| compound | symmetry | case | theory | remark | computed VBM–CBM gap [eV] | lab value |
|---|---|---|---|---|---|---|
| Rh3LiNa2O6 | C2/m | - | r²SCAN+D3(BJ)-ATM | - | 1.75 | - |
| Sr2ScTaO6 | Fm-3m | - | HSE | - | 4.74 | - |
| 1T-PtSe2 | P-3m1 | sheet, 2 layers | DFT-LDA | - | 0.17 | PtSe2 (layered 1T, P-3m1): band gap 1.8 eV (monolayer, scanning tunneling spectroscopy) |
| Al5PAs4 | Imm2 | (100) surface, 6.0 Å film | HSE06@PBE | - | 0.93 | - |
| NbTaCN | Pmm2 | - | r²SCAN | - | 0.00 | - |
| Sn2Ta2S6TeSe | P3m1 | - | r²SCAN | - | 0.00 | - |
| cubic perovskite TiBaO3 | - | - | HSE | - | 3.04 | band gap 3.41 eV (thermal gap from high-temperature equilibrium conductivity (above 600 C), conductivity minimum vs PO2) |
| Al3In2P3As2(11-20) slab | R3m | 4.0 Å film | GGA-PBEsol | - | 1.88 | - |
| TiScN2 | P4/mmm | - | GGA-PBE | - | 0.00 | - |
| ordered Mg0.5Zn0.5O | I4_1/amd | - | PBE0@PBE | - | 4.21 | Mg0.5Zn0.5O (alloy): band gap 4.5 eV (film) |
| TiHf2S6 | C2/m | 2D form, 1 layer | PBE+D3(BJ) | - | 0.56 | - |
| YGaO3 | R-3c | - | HSEsol | - | 5.83 | - |
| AlIn3Mg2O8 | R-3m | - | GGA-PBEsol | - | 2.11 | - |
| chalcopyrite CdGeAs2 | I-42d | - | HSE06+D3(BJ) | - | 0.45 | band gap 0.53 eV |
| SnTiSe4O12 | P-1 | - | B3LYP | - | 4.42 | - |
| α-NiS(10-10) slab | P6_3/mmc | 5.9 Å film | vdW-DF-C09 | - | 0.00 | bulk NiS (hexagonal NiAs-type, low-temperature phase, P63/mmc): band gap 0.15 eV (single crystal, optical reflectivity) |
| wurtzite InP | P63mc | (10-10) surface, 3.6 Å film | HSE06@PBE | - | 2.35 | InP (P63mc): band gap 1.42 eV (nanostructure, 300 K, photoluminescence) |
| Bi2O2Se | I4/mmm | - | PBEsol0 | - | 1.76 | - |
| InSbTe3 | - | 2D form | HSE | doubtful: the step to a band edge, which was taken from another method's bands, may not hold here | 0.00 | - |
| Li3Cl2I | I4/mmm | (100) surface, 11.6 Å film | HSEsol | - | 4.16 | - |
| CuLaOS | P-6m2 | - | HSE | - | 1.31 | CuLaOS (P4/nmm): band gap 3.1 eV |
| bridgmanite (MgSiO3) | - | (001) surface plane, 9.5 Å film | HSE06@PBE | - | 5.44 | bulk MgSiO3 (enstatite, Pbca): band gap 8.8 eV (300 K, normal-incidence specular reflectance) |
| FeBC(10-10) slab | P6_3mc | 7.1 Å film | GGA-PBEsol | - | 0.00 | - |
| NiPdMn2 | P4/mmm | - | vdW-DF-C09 | - | 0.00 | - |